Simulation summary

With r2SCAN, we obtain for hexagonal Al2FeGe [P63/mmc] a volume per atom of 13.9 Å^3/atom.
With r2SCAN, we obtain for monoclinic WSc3N5 [C2/m] a volume per atom of 12.2 Å^3/atom.
Calculations on CuSn2O3 [P-1] with r2SCAN+rVV10 yield a volume per atom of 15.4 Å^3/atom.
With r2SCAN, we obtain for V2Mn3Ge [Immm] a volume per atom of 13.7 Å^3/atom.
With r2SCAN, we obtain for triclinic SnTiSi [P-1] a volume per atom of 19.3 Å^3/atom.
With r2SCAN+rVV10, we obtain for rhombohedral Ti3ScSb4 [R3] a volume per atom of 20.3 Å^3/atom.
With r2SCAN+rVV10, we obtain for MgNiGe3As4 [C2/m] a volume per atom of 20.3 Å^3/atom.
With r2SCAN, we obtain for rhombohedral Zn5N3 [R-3m] a volume per atom of 13.1 Å^3/atom.
Calculations on chalcopyrite CdSiAs2 [I-42d] with HSE06 yield a volume per atom of 24.0 Å^3/atom.
With r2SCAN, we obtain for monoclinic Pd2NiO3 [Pm] a volume per atom of 11.4 Å^3/atom.
Calculations on orthorhombic TiRhCu2O6 [Pnn2] with r2SCAN yield a volume per atom of 9.9 Å^3/atom.
With r2SCAN, we obtain for Zr5B3 [I4/mcm] a volume per atom of 15.8 Å^3/atom.
With r2SCAN+rVV10, we obtain for monoclinic AlAg3P2 [P21] a volume per atom of 18.7 Å^3/atom.
Calculations on triclinic AsTeSe [P1] with optB86b-vdW yield a volume per atom of 28.6 Å^3/atom.
With r2SCAN, we obtain for monoclinic HfY2CaSe6 [C2/m] a volume per atom of 28.8 Å^3/atom.
With r2SCAN, we obtain for hexagonal Pd6LaSi3 [P63/m] a volume per atom of 16.6 Å^3/atom.
When SrC2 (I4/mmm) is measured, the volume is 19.09 Å³/atom (diffraction). With r2SCAN, we obtain for rhombohedral strontium dicarbide [R-3m] a volume per atom of 16.2 Å^3/atom.
With r2SCAN+rVV10, we obtain for tetragonal HfSc2MnSe6 [I41/amd] a volume per atom of 25.0 Å^3/atom.
With r2SCAN+rVV10, we obtain for Bi2SbSe5 [C2/m] a volume per atom of 28.3 Å^3/atom.
With r2SCAN+rVV10, we obtain for monoclinic AsSe2 [C2] a volume per atom of 26.5 Å^3/atom.
Calculations on VSnAs2 [C2/m] with r2SCAN+rVV10 yield a volume per atom of 19.0 Å^3/atom.
Measurements on MnRbAs (P4/nmm) find a volume of 26.02 Å³/atom (diffraction). Calculations on tetragonal MnRbAs [P4/nmm] with r2SCAN+rVV10 yield a volume per atom of 26.1 Å^3/atom.
With r2SCAN, we obtain for hexagonal FeHfSi [P-62m] a volume per atom of 14.8 Å^3/atom.
With r2SCAN, we obtain for tetragonal Ti6C2N [P42/mnm] a volume per atom of 12.8 Å^3/atom.